Calculated properties

GGA-PBEsol predicts that CdHfO₃(112̄0) surface (R3c, No. 161) (11.0 Å film) has an electron affinity χ of 4.1 eV.
RPBE+D3 predicts that CdMgZn₂O₄ (Amm2, No. 38) has an electron band mass of 0.20 m_e.
LDA predicts that LiGaCl4 (C2/m) has a theoretical Eg^dir of 2.980 eV.
Measurements on GeS0.25Se0.75 (alloy, Pnma) find a band gap of 1.27 eV (nanostructure, diffuse reflectance). HSEsol gives ordered GeS₀.₂₅Se₀.₇₅ (Pm, No. 6) a theoretical widest DOS gap near the Fermi level EF of 1.496 eV and a theoretical energy of the lowest unoccupied state relative to the highest occupied state of 1.496 eV.
optB88-vdW predicts that a sheet of NbZrS2Te2 (P2/m) (1 layer) has a theoretical E_gap of 0.0 eV.
GGA-PBE gives Mg₂PbO₄ (Fd3̄m, No. 227) a harmonic mean of the directional hole effective masses of 1.577 m_e, a VRH shear modulus G of 51.83 GPa, an aggregate Young's modulus Y (VRH) of 136.7 GPa, an elastic stiffness coefficient c11 of 159.8 GPa, an elastic stiffness coefficient c12 of 108.2 GPa and an elastic stiffness coefficient c44 of 82.46 GPa.
GGA-PBEsol gives YScNb2O8 (P2) (remark: doubtful) a V/N of 12 Å3/atom.
MACE-MPA-0 (machine-learned potential) gives Co4Cu7Si (P-43m) an enthalpy of formation of 0.5 eV atom⁻¹.
r²SCAN gives Sn₃Si₅C₄Ge₄ (P3m1, No. 156) a unit cell dimension a of 3.656 Å and a length of lattice vector c of 24.52 Å.
HSE06@PBE gives Li₃PS₂Se₂(110) surface (Fmm2, No. 42) (5.8 Å film) (remark: doubtful: the step to a band edge, which was taken from another method's bands, may not hold here) an IP of 6.1 eV.
GLLB-SC gives the (001) surface of HfSnO4 (P21/c) (5.4 Å film) a theoretical Eg^dir of 4.962 eV.
MACE-MPA-0 (machine-learned potential) predicts that Pt₃Pd₂ (C2/m, No. 12) has an incompressibility of 212 GPa.